Computed values

Formula; Space group; System; measured; Method; Remark; Result
rutile-type ruthenium dioxide; -; -; highest zone-centre phonon = 716 cm⁻¹ (rutile, single crystal, B2g, highest of Raman-active modes only, Raman scattering); RPBE; without LO-TO splitting; highest phonon wavenumber at q = 0 (without LO–TO splitting) 667 cm-1
InGa₂N₃; Cm; -; -; PET-OMat-S (machine-learned potential); -; volume 13.1 Å3/atom
MgGeN₂ (magnesium germanium nitride); R3m; at a pressure of 10 GPa; -; PBEsol+D3(BJ); -; volume 11.2 Å3/atom
Co₃NiGeSi₃; R3; -; -; SevenNet-l3i5 (machine-learned potential); -; formation enthalpy -0.50 eV atom⁻¹
zinc-blende gallium arsenide; -; -; volume = 22.59 Å³/atom (diffraction); DFT-PBE; -; volume 24.2 Å3/atom
Li₃AsTe₄; I-42m; -; -; DFT-PBE; -; direction-averaged hole mass m_h (harmonic mean) 0.711 m_0
K₃Cl₂Br; P-3m1; -; -; PBE+D3(BJ); without LO-TO splitting; highest phonon wavenumber at q = 0 (without LO–TO splitting) 130 cm-1
MoFeSn; P63/mmc; -3% biaxial strain in the (0001) plane; -; WC; -; net spin moment 0.00 μB per atom
Ta₂Hf₂CN₃; P-6m2; -; -; DFT-PBEsol; -; calculated E_g 0.00 eV
GaB₃N₂As₂; Pmm2; -; -; WC; doubtful: it includes the strain energy of another functional's geometry; formation enthalpy 0.04 eV atom⁻¹
cuprite cuprous oxide; -; +2.4% (001) biaxial strain, out-of-plane dimension fixed; -; DFT-PBEsol; -; lowest q = 0 optical phonon frequency ν_opt (minus sign if imaginary) 66.62 cm-1
fluoroperovskite cesium calcium fluoride; -; -; -; DFT-PBEsol; without LO-TO splitting; highest phonon wavenumber at q = 0 (without LO–TO splitting) 359 cm-1
In₅GaAl₂N₈; Cm; -2.4% (001) biaxial strain; -; GFN1-xTB (tight binding); -; volume 15.0 Å3/atom
LiO₄Br; -; sheet; -; LAK; -; E_vac − E_CBM 4.49 eV
Cd₆SeTe₅; P3m1; -; -; mBJ; -; electron effective mass m* 0.17 m_0
W2PtNi; C2/m; -; -; DFT (r2SCAN); doubtful: it includes the strain energy of another functional's geometry; formation enthalpy 0.12 eV atom⁻¹
Mg3Sb2; P-3m1; -; density = 4 g/cm³ (hexagonal), a = 4.573, c = 7.229 Å (trigonal A-type La2O3 structure, 298 K); DFT-PBEsol; -; "mass per unit volume 4.102 g/cc; average nearest-neighbor distance 2.869 Å; a 4.544 Å; cell length c 7.163 Å; average distance from the Sb site to its 7 nearest neighbors 2.944 Å"
LiBiV₄O₁₂; P-1; at a pressure of 7.5 GPa; -; DFT (r2SCAN); doubtful; electron effective mass m* 2.15 m_0
HfWO5; I4mm; -; -; DFT (LDA); doubtful; formation enthalpy -2.86 eV atom⁻¹
Cu₂InGaO₄; P-3m1; [1-100] axis strained by +2.4%, remaining dimensions unchanged; -; hybrid DFT (HSE06); -; calculated E_g 1.78 eV
Pt₃PdGeSi₃; Pm; +1.5% (100) biaxial strain; -; DFT-PBEsol; -; volume 15.3 Å3/atom
InBGaAl₂As₅; R3m; -; -; GFN1-xTB (tight binding); -; volume 21.1 Å3/atom
double perovskite Ba₂ScTaO₆; -; -; -; DFT-PBE; -; volume 14.3 Å3/atom
NbCoNiSi2; I-4m2; -; -; DFT-PBEsol; -; net spin moment 0.05 μB per atom
GeSiO₄; Cmmm; in the unit cell of SnSiO₄; -; DFT-PBE; -; lowest q = 0 optical phonon frequency ν_opt (minus sign if imaginary) 125.8 cm-1
Ta₂VMoS₈; Pmm2; -; -; DFT (LDA); -; formation enthalpy -1.20 eV atom⁻¹
NbSiC₂; Cm; -; -; SevenNet-0 (machine-learned potential); -; formation enthalpy -0.10 eV atom⁻¹
CeRhIn5; P4/mmm; -3.6% biaxial strain in the (001) plane; -; DFT-PBE; -; strain component in the direction normal to (001) 3.008 %
Mg3S2Se; P3m1; -; -; DFT (LDA); -; volume 22.9 Å3/atom
C15 MgCu₂; -; at a pressure of 15 GPa; -; PW91; -; electronic DOS in a window of about ±0.2 eV centered on the Fermi energy 0.407 states/eV per atom
HfTi3O8; Cm; -1% biaxial strain in the (100) plane; -; DFT-PBE; -; calculated min. direct gap 2.924 eV
TiMoCu₂; P4mm; -; -; DFT-PBEsol; -; formation enthalpy 0.10 eV atom⁻¹